According to HSE06@PBE, a sheet of W2S3Se [Cm] (2 layers) has a computed smallest direct gap of 2.152 eV. In experiments on GaP (P63mc), the band gap is 2.19 eV (nanostructure, film, 10 K, photoluminescence excitation). At the PBE+D3(BJ) level, the (10-10) surface of wurtzite GaP [P63mc] (13.4 Å film) shows a computed band gap of 1.43 eV. According to PBE, rhombohedral Na2TaNbO6 [R3] (remark: doubtful: it includes the strain energy of another functional's geometry) has an energy of mixing from NaNbO3 and NaTaO3 in the R3c structure of 3.568 meV/atom. According to PBE+D3(BJ), a sheet of InS [R3m] (4 layers) has a mean distance to the nearest neighbour of 2.531 Å, a height between the outermost atoms of 29.26 Å and a mean spacing of the layers of 8.027 Å. Experiment gives Mo0.5W0.5Se2 (monolayer, P63/mmc) an optical gap of 1.65 eV (monolayer, 12 K, photoluminescence). According to PBE+D3(BJ), an ultrathin sheet of orthorhombic WMoSe4 [Pmma] (1 ML) has a computed band gap of 1.51 eV. At the vdW-DF level, tetragonal Mn4Ru2SiGe [P-4m2] (remark: doubtful: it includes the strain energy of another functional's geometry) shows an energy of mixing from Mn2RuSi and Mn2RuGe in the F-43m structure of 2.500 meV/atom. According to r²SCAN, Al-site Ga (Ga_{Al}) (site 1 of 3) in monoclinic HfAl3 (hafnium trialuminide) [C2/m] (on 1 of 24 sublattice sites) has a density of states within about 0.4 eV of the Fermi level of 0.247 states/eV per atom. According to PBEsol, the (100) tetragonal Ni3Fe surface [I4/mmm] (5.2 Å thick film) has a net magnetic moment of 1.22 μB per atom.